DFT results

potassium silver carbide (KAgC$_{2}$) (P4/mmm, #123) | PBE0 | volume per atom: 24.7 Å³ per atom
antifluorite Na$_{2}$Te | GGA-PBEsol | volume per atom: 31.8 Å³ per atom; vs lab value: volume 32.42 Å³/atom (diffraction)
AlBNP (Pmm2, #25), -1.2% uniaxial strain parallel to [001] | r²SCAN | unit-cell edge length a: 2.769 angstrom | b-axis lattice constant: 3.380 angstrom | unit cell dimension c: 4.739 angstrom | mass density: 3.099 g/cc | mean nearest-neighbour distance: 1.791 angstrom | distance from aluminum to the closest atom in its first coordination shell: 1.907 angstrom
lanthanum sulfide (La$_{2}$S$_{3}$) (R$\bar{3}$c, #167) | GGA-PBEsol | incompressibility: 58 GPa
Ti-Ag compound TiAg$_{3}$ (P6$_{3}$/mmc, #194) | r²SCAN (remark: doubtful) | volume per atom: 17.3 Å³ per atom
rubidium indium bismuth chloride (Rb$_{2}$InBiCl$_{6}$) (R3, #146) | r²SCAN | electron effective mass: 0.92 m_e
KLaSSe (R3m) | r²SCAN | electron effective mass: 0.68 m_e
lanthanum aluminum telluride (LaAlTe$_{2}$) (Pm, #6), -2.4% uniaxial strain parallel to [001] | SCAN0 | volume per atom: 28.9 Å³ per atom
B27 TiSi, sheared by +3.38% between the [100] and [010] axes | HSE | density of states N(E) averaged over approximately E$_{F}$ ± 0.2 eV: 0.181 states/eV per atom | E(ε) − E(0): 8.314 meV/atom | τ: 5.416 GPa
TlMgBiBr6 (P312) | GGA-PBEsol | minimum optical phonon frequency ω$_{min}$ at the Γ point (imaginary modes negative): 20.27 cm-1 | direction-averaged optical dielectric constant: 4.354 | n$_{avg}$ (long-wavelength limit, mean over directions): 2.087
Cd$_{3}$Ga$_{3}$Bi$_{3}$SeS$_{2}$ (Cm, #8) | r²SCAN+rVV10+SOC | ΔE$_{f}$: -0.36 eV/atom
CaSnSeO$_{6}$ (P312, #149) | SOGGA11 | direction-averaged hole mass m$_{h}$ (harmonic mean): 4.390 m_e
SrZrP2O8 (P-3) | HSE | minimum optical phonon frequency ω$_{min}$ at the Γ point (imaginary modes negative): -54.45 cm-1
Nb-Mo-Ru compound Nb$_{3}$MoRu$_{2}$ (Cmmm, #65) | HSE | minimum optical phonon frequency ω$_{min}$ at the Γ point (imaginary modes negative): 121.8 cm-1
BaCu2Si (Pmmn) | SevenNet-l3i5 (machine-learned potential) | incompressibility: 53 GPa
cadmium mercury beryllium sulfide (CdHgBe$_{5}$S$_{7}$) (R3m, #160) | GGA-PBEsol | minimum optical phonon frequency ω$_{min}$ at the Γ point (imaginary modes negative): 25.97 cm-1 | direction-averaged optical dielectric constant: 6.188 | n$_{avg}$ (long-wavelength limit, mean over directions): 2.488
calcium magnesium sulfide (CaMgS$_{2}$) (R$\bar{3}$m, #166) | DD-r²SCANH | computed minimum direct band gap: 5.440 eV
barium cobalt gold nitride (Ba$_{2}$CoAuN) (P4/mmm, #123), pressurized to 1.5 GPa | r²SCAN | volume per atom: 22.9 Å³ per atom
Ge$_{4}$SF$_{6}$ (R3, #146) | mTASK | computed bandgap energy: 4.79 eV
L21 TaCo$_{2}$Al | r²SCAN+rVV10 | magnetization M: 0.50 μB/atom; vs lab value: saturation moment per atom 0.375 μB (L2_1)
Rb$_{2}$TiCl$_{2}$Br$_{4}$ (C2/m, #12) | r²SCAN (remark: doubtful) | direction-averaged hole mass m$_{h}$ (harmonic mean): 2.099 m_e
titanium vanadium oxide (TiV$_{2}$O$_{4}$) (Imma, #74) | HSE (remark: without LO-TO splitting) | ω$_{max}$(Γ): 740 cm-1
copper silver germanide (CuAg$_{7}$Ge) (Imm2, #44) | r²SCAN | ΔE$_{f}$: 0.10 eV/atom
copper tin telluride (Cu$_{2}$SnTe$_{3}$) (Imm2, #44), +1.6% isotropic strain within the (001) plane | LDA (remark: without LO-TO splitting) | ω$_{max}$(Γ): 189 cm-1
Mg2NiZn (Fm-3m) | r²SCAN (remark: without LO-TO splitting) | ω$_{max}$(Γ): 292 cm-1
Ti3In (I4/mmm) | PET-OMat-S (machine-learned potential) | ΔE$_{f}$: -0.14 eV/atom
Cu$_{2}$Sc$_{2}$STe$_{3}$ (C2, #5) | r²SCANh+SOC | computed minimum direct band gap: 1.050 eV
Ni3InC (Pm-3m) | r²SCAN | volume per atom: 11.3 Å³ per atom
chalcopyrite AgAlSe$_{2}$, +2% uniaxial strain parallel to [100] | r²SCAN+D4 | computed bandgap energy: 1.81 eV; vs lab value: unstrained AgAlSe2 (I-42d): band gap 2.55 eV
SnGe (F-43m) | SCAN (remark: doubtful: it includes the strain energy of another functional's geometry) | enthalpy of mixing ΔH$_{mix}$ with respect to pure Fd$\bar{3}$m germanium and Fd$\bar{3}$m tin: 46.68 meV/atom
RbMgBi (P4/nmm) | HSE | frequency of the highest optical mode at Γ in the computed cell: 245.6 cm-1
magnesium mercury zinc telluride (Mg$_{2}$HgZn$_{3}$Te$_{6}$) (P3m1, #156) | LDA | volume per atom: 30.4 Å³ per atom